With PBEsol, we obtain for Be2MgZn2O5 [Cm] (+3% biaxial strain in the (001) plane, other dimensions held) a m_e* of 0.33 m_e.
Calculations on TaNbN [P3m1] (+1% uniaxial strain along [0001], other dimensions held) with PBE yield a D(E) averaged from about 0.2 eV below to about 0.2 eV above E_F of 0.412 states/eV per atom, a ⟨v_F⟩ of 6.099 10⁵ m/s, a strain energy of 1.700 meV/atom and an applied uniaxial stress (σ > 0 for tension) of 4.005 GPa.
Measurements on KTaO3 (perovskite, Pm-3m) find a formation enthalpy of -1408 kJ/mol (powder, calorimetry). Calculations on KTaO3 [No. 160] with MACE-MPA-0+D3(BJ) (machine-learned potential) yield an E_form of -2.89 eV per atom.
Calculations on TlGaSeTe [No. 69] (uniaxial strain ∥ [100]: +0.8%) with PET-OMAD-S (machine-learned potential) yield a strain energy of 0.345 meV/atom and an applied uniaxial stress (σ > 0 for tension) of 0.507 GPa.
With rVV10, we obtain for CsCl-type AuMn (remark: not the ground state) a D(E) averaged from about 0.2 eV below to about 0.2 eV above E_F of 0.627 states/eV per atom, a ⟨v_F⟩ of 5.825 10⁵ m/s, a spin polarisation in the vicinity of the Fermi level of -46.78 %, a Hill shear modulus of 31.79 GPa, an E_Hill of 87.10 GPa and an elastic constant C11 of 127.2 GPa.
Calculations on CPb3 [No. 115] (+2% (001) biaxial strain) with PBEsol yield an a of 3.634 angstrom, a lattice constant c of 8.338 angstrom, a volumetric mass density of 9.556 g/cm3, a mean nearest-neighbor separation of 2.544 angstrom, a minimum distance from C to its nearest neighbors of 2.282 angstrom and a maximum first-shell bond length around carbon of 2.282 angstrom.
Calculations on AlBN2 [Amm2] with rev-vdW-DF2 yield a volume per atom of 10.7 A^3/atom.
Calculations on LuYAl2O6 [No. 155] with PBE (remark: without LO-TO splitting) yield a highest-frequency Γ mode without LO–TO splitting of 739 cm^-1.
With r²SCAN, we obtain for Zn2PBr [R-3m] a volumetric mass density of 5.221 g/cm3, a mean nearest-neighbor separation of 2.577 angstrom, an a of 3.760 angstrom, a lattice constant c of 18.84 angstrom and a P-site bond length averaged over the 6 nearest neighbours of 2.452 angstrom.
With GLLB-SC, we obtain for OsSb2 [No. 58] (uniaxial strain ∥ [100]: -2%) a m_e* of 0.70 m_e.
When unstrained BaTiO3 (R3m) is measured, the highest zone-centre phonon is 522 cm⁻¹ (single crystal, Raman scattering). With rigid-ion Morse (force field), we obtain for rhombohedral BaTiO3 [R3m] (-2.4% biaxial strain in the (0001) plane) (remark: doubtful; without LO-TO splitting) a highest-frequency Γ mode without LO–TO splitting of 702 cm^-1.
Calculations on YAl3C3 [No. 194] with HSE06 yield a calculated E_g^dir of 1.724 eV.
With PBEsol, we obtain for KMgLuH6 [No. 156] a calculated VBM–CBM gap of 1.23 eV.
With PBEsol, we obtain for W2Nb3 [No. 69] (remark: without LO-TO splitting) a highest-frequency Γ mode without LO–TO splitting of 218 cm^-1.
Calculations on Ta3VO10 [No. 6] with LDA+U yield a m_e* of 1.98 m_e.
Calculations on ScInN2 [R-3m] (-1.6% biaxial strain in the (0001) plane) with r²SCAN yield a calculated VBM–CBM gap of 2.17 eV.
With MACE-MPA-0 (machine-learned potential), we obtain for BaCaTiZrO6 [No. 216] (remark: without LO-TO splitting) a highest-frequency Γ mode without LO–TO splitting of 793 cm^-1.
With PBE, we obtain for HfZr2TiO8 [Cmm2] (+1.6% biaxial strain in the (001) plane) an a of 6.918 angstrom, a b lattice parameter of 6.930 angstrom, a lattice constant c of 6.313 angstrom, a volumetric mass density of 5.890 g/cm3, a mean nearest-neighbor separation of 2.042 angstrom and a minimum distance from Hf to its nearest neighbors of 2.084 angstrom.
With PBE0@PBE, we obtain for ordered SnS1.5Se0.5 [No. 156] a calculated E_g^dir of 2.715 eV.
With PBE, we obtain for LaYAl2O6 [No. 155] (-1.5% (0001) biaxial strain) a volume per atom of 10.5 A^3/atom.
Calculations on Nb3ReS4Se4 [No. 156] (-2% (0001) biaxial strain) with r2SCAN+D3(BJ) yield a D(E) averaged from about 0.4 eV below to about 0.4 eV above E_F of 0.655 states/eV per atom, a strain energy of 12.54 meV/atom and an avg. in-plane stress (+ = tension) of -4.862 GPa.
With PBE+U, we obtain for GdCo3Si2 [No. 74] an E_form of -0.69 eV per atom.
With PBE, we obtain for Nb3AsP2 [No. 44] (uniaxial strain ∥ [100]: -1%) a strain energy of 1.210 meV/atom and an applied uniaxial stress (σ > 0 for tension) of -2.128 GPa.
Calculations on Al3GaP4 [P-43m] (+0.8% biaxial strain in the (111) plane) with HSE06@PBE yield a calculated E_g^dir of 2.288 eV.